## trigonal Ta₂Nb₂CN (P3m1, No. 156), (112̄0) in-plane biaxial strain of +2%, no out-of-plane cell relaxation
r2SCAN meta-GGA results
remark: without LO-TO splitting
ω_max(Γ): 620 1/cm

## orthorhombic Ca₂MgTe₃ (Cmcm, No. 63)
r2SCAN meta-GGA results
remark: doubtful: the cell and its end members may not have kept one structure
MgTe–CaTe mixing energy (P63mc endmembers as reference): 42.30 meV per atom

## tetragonal ordered PtSe₀.₇₅S₀.₂₅ (I4̄2m, No. 121)
r2SCAN meta-GGA results
electron effective mass: 0.75 m_e

## monoclinic copper germanium sulfide, uniaxial ε_[001] = +1.6%, ε_⊥ = 0
r2SCAN meta-GGA results
average nearest-neighbor distance: 2.257 Å
shortest bond length from Cu to its first coordination sphere: 2.288 Å
d_max from Cu to its first coordination shell: 2.317 Å

## C15 HfNi2 (Fd-3m)
AM05 results
computed band gap: 0.00 eV

## orthorhombic niobium disilicide (Cmcm, No. 63), under biaxial strain of +2.4% in the (001) plane
r2SCAN meta-GGA results
N(E) within ~0.2 eV of E_F: 0.398 states/eV per atom
strain-induced change in total energy: 15.12 meV per atom
mean in-plane stress (negative in compression): 6.449 GPa

## rhombohedral Na₄BaP₂ (R3̄m, No. 166)
WC results
V/N: 25.0 Å³ per atom

## RbCdP (P4/nmm)
optPBE-vdW results
Debye temperature (elastic): 202.6 K

## monoclinic ordered Sr₀.₅Ca₀.₅S₂ (P2/c, No. 13)
MACE-MPA-0 (machine-learned potential) results
formation energy from the elements: -1.33 eV per atom

## hexagonal gallium nitride
PBEsol+D4 results
remark: without LO-TO splitting
ω_max(Γ): 694 1/cm
experiment: highest zone-centre phonon 692 cm⁻¹ (300 K, inelastic x-ray scattering)

## rhombohedral KHCl₂ (R3̄m, No. 166)
DFT-LDA results
electron effective mass: 0.49 m_e

## cubic W₃Ti (Fm3̄m, No. 225), lattice fixed to that of W₃Mo
HISS results
average v_F: 6.821 10⁵ m/s